Simulation summary

LDA predicts that AlCoNiSi2 in Pm has a calculated energy gap of 0.0 eV.
HSEsol predicts that B11 TiAu in P4/nmm (+1.6% uniaxial strain along [001]) has a density of states N(E) averaged over approximately E_F ± 0.2 eV of 0.384 states/eV per atom and an average v_F of 5.879 10⁵ m/s.
r2SCAN predicts that V2MoO6 in P-31m has a formation energy from the elements of -2.4 eV per atom.
PBEsol predicts that La2O3 in Pnma (+0.5% equibiaxial strain in (100)) has a cell volume per atom of 15 A^3/atom. Experiment gives unstrained La2O3 (Ia-3) a volume of 18.62 Å³/atom (diffraction).
optB86b-vdW gives NiPtRu2Si2 in P4/mmm a cell volume per atom of 13 A^3/atom.
r²SCAN+D3(BJ) gives K2SrPbI6 in Fm-3m (remark: doubtful: it includes the strain energy of another functional's geometry) a formation energy from the elements of -1.6 eV per atom.
GW (G₀W₀@r²SCAN) gives Cd5SeSnTe5 in Pm a calculated lowest direct band-gap energy E_dir of 1.323 eV.
PBEsol gives NiPd2 in C2/m (at a pressure of 16 GPa) a density of states N(E) averaged over approximately E_F ± 0.2 eV of 1.458 states/eV per atom, a spin polarization ratio near the Fermi energy of -54.58 % and a highest spin moment of any atom of 0.833 μ_B.
r2SCAN predicts that Ca3Ga4Si2 in C2/m (-2% uniaxial strain along [100]) has a cell volume per atom of 22 A^3/atom.
PBEsol predicts that CdAl2O4 in Imma (+4.5% biaxial strain in the (001) plane) has a m_e* of 0.28 m₀.
r²SCAN+D3(BJ) predicts that Ti4S5Te3 in P3m1 has a density of states N(E) averaged over approximately E_F ± 0.4 eV of 0.454 states/eV per atom.
PBEsol gives B2 AgMg in Pm-3m a density of states N(E) averaged over approximately E_F ± 0.2 eV of 0.284 states/eV per atom and an average v_F of 12.87 10⁵ m/s.
GLLB-SC predicts that Ba2CdN2 in I4/mmm (+1% [110] uniaxial strain, lateral dimensions fixed) has a calculated lowest direct band-gap energy E_dir of 1.626 eV.
MACE-MPA-0 (machine-learned potential) gives NbPt2Al5 in I4/mmm an elastic tensor component C44 of 73.57 GPa, an isotropic Poisson ratio (VRH) of 0.295, a v_L (polycrystal) of 5.220 km/s, a v_t (polycrystal) of 2.816 km/s and a Debye temperature Θ_D from the average sound velocity of 377.7 K.
vdW-DF-C09 predicts that FeSiO3 in Pmma has a net magnetization of 0.8 μB/atom.
mBEEF predicts that Cu2Se3 in Cmcm (+2.4% biaxial strain in (010), no Poisson relaxation) has a density of states N(E) averaged over approximately E_F ± 0.2 eV of 0.506 states/eV per atom.
r2SCAN predicts that AgCo9Sn2 in P-3m1 has a density of states N(E) averaged over approximately E_F ± 0.4 eV of 0.813 states/eV per atom, a spin polarization ratio near the Fermi energy of -62.07 % and a highest spin moment of any atom of 2.119 μ_B.
LDA gives Al3Co4Si in P4/mmm a cell volume per atom of 11 A^3/atom.
LDA predicts that CuSbSn in F-43m has a bulk modulus of 80 GPa.
HSE06+BSE gives 6H-CSi in P63mc (shear strain of +1.5% between the [1-100] and [11-20] directions) a R at 589 nm of 20.96 % and an index of refraction at 589 nm of 2.689. As measured, unstrained CSi (6H, P63mc) has a refractive index of 2.8 (at 400 nm).
SevenNet-0 (machine-learned potential) gives CoCuIrSn in F-43m a lowest q = 0 optical phonon frequency ν_opt (minus sign if imaginary) of 78.94 1/cm.
RPA@r²SCAN predicts that As3Be4Na in R-3m has a formation energy from the elements of -0.3 eV per atom.
MACE-MPA-0 (machine-learned potential) predicts that CoIr2Mn13 in P4/mmm (remark: without LO-TO splitting) has a highest-frequency Γ mode without LO–TO splitting of 196 1/cm.
PBEsol+DMFT gives ordered CoGa0.75Al0.25 in R-3m a largest persistent d-electron local moment in the paramagnet of 0.199 μ_B, a largest equal-time local magnetic moment of any d shell of 1.362 μ_B and a mass enhancement m*/m of 1.464.
HLE17 predicts that BeGa2Te4 in I-4 (+2% equibiaxial strain in (001)) has a calculated lowest direct band-gap energy E_dir of 1.487 eV.
TM gives Al2B6Zn in P63/mmc a formation energy from the elements of 0.0 eV per atom.
PBE0-1/3 predicts that Br5CsSn2 in I4/mcm has a calculated lowest direct band-gap energy E_dir of 4.531 eV. When it is measured, the optical gap is 3.3 eV (powder, diffuse reflectance).
PBEsol gives GaNiPdRh in F-43m (-1% equibiaxial strain in (001)) a net magnetization of 0.2 μB/atom.
r2SCAN gives Ag3F7Fe in Cmmm (shear strain of +3.6% between the [100] and [001] directions) a density of states N(E) averaged over approximately E_F ± 0.4 eV of 0.356 states/eV per atom, a spin polarization ratio near the Fermi energy of 56.08 %, a highest spin moment of any atom of 4.246 μ_B, an energy relative to the unstrained structure of 0.727 meV/atom and a stress in shear of 0.469 GPa.
TASK gives ZrPtSi3 in P2/m a calculated energy gap of 0.0 eV.
PBEsol predicts that Ba2Rh2Zn in R-3m (remark: doubtful) has a unit cell dimension c of 28.27 Å, a mean nearest-neighbour distance of 2.707 Å and a d_max from Rh to its first coordination shell of 2.884 Å.
optB88-vdW gives AsBr2Ca3Cl in P4/mmm a cell volume per atom of 29 A^3/atom.